{"formula": "SnSi4", "sg": "Cm, No. 8", "case": "under biaxial strain of +2.4% in the (001) plane", "xc": "PBEsol", "volume per atom [Å³ per atom]": 23}
{"formula": "SnGe5Se2Te4", "sg": "Cm, No. 8", "case": "uniaxial strain ∥ [001]: +1%", "xc": "PBE", "theoretical bandgap [eV]": 0.4}
{"formula": "SnVS4", "sg": "P-3m1, No. 164", "xc": "LDA", "magnetic moment [Bohr magnetons per atom]": 0.2}
{"formula": "barium aluminum tantalate (Ba2AlTaO6)", "sg": "P4/mmm, No. 123", "case": "under +1.8% shear between [100] and [001]", "xc": "PBE", "strain energy [meV atom⁻¹]": 1.569, "shear stress τ [GPa]": 2.127}
{"formula": "In2PbP2", "sg": "Cmcm", "case": "+1.6% uniaxial strain along [100]", "xc": "revTPSS", "remark": "doubtful: the k-mesh, or the interpolation on it, may be too coarse", "electronic density of states near the Fermi level (within about 0.2 eV) [states/eV per atom]": 0.307}
{"formula": "sodium aurate (NaAuO2)", "sg": "C2/m, No. 12", "xc": "PBE", "remark": "doubtful", "hole effective mass (harmonic mean over directions) [m_0]": 2.484}
{"formula": "Sn2Ge3Te5", "sg": "C2/m, No. 12", "xc": "PBE", "shortest Te–neighbor distance in the first coordination shell [Å]": 2.995, "longest center-to-vertex distance in the Te coordination polyhedron [Å]": 3.172}
{"formula": "HfBe5", "sg": "P6/mmm, No. 191", "case": "under +1.5% shear between [1-100] and [0001]", "xc": "PBE", "electronic density of states near the Fermi level (within about 0.2 eV) [states/eV per atom]": 0.229, "strain energy [meV atom⁻¹]": 1.161, "shear stress τ [GPa]": 2.423}
{"formula": "fluorite-type PtAl2", "sg": "Fm-3m", "case": "-1% biaxial strain in the (001) plane", "experiment": "unstrained PtAl2 (Fm-3m): volume 17.20 Å³/atom (diffraction)", "xc": "PET-OMAD-S (machine-learned potential)", "volume per atom [Å³ per atom]": 17}
{"formula": "Fe2BiAlO6", "sg": "R3, No. 146", "xc": "PBE", "remark": "doubtful: it includes the strain energy of another functional's geometry", "formation enthalpy [eV per atom]": -1.6}
{"formula": "AgTiGe", "sg": "I4/mmm, No. 139", "xc": "PET-OMat-S (machine-learned potential)", "volume per atom [Å³ per atom]": 17}
{"formula": "Co2RhRu", "sg": "P3m1, No. 156", "xc": "revPBE", "electronic density of states near the Fermi level (within about 0.2 eV) [states/eV per atom]": 1.046, "average Fermi velocity [10⁵ m/s]": 3.635, "spin polarization P close to the Fermi level [%]": -7.99, "largest on-site spin moment [μB]": 1.719}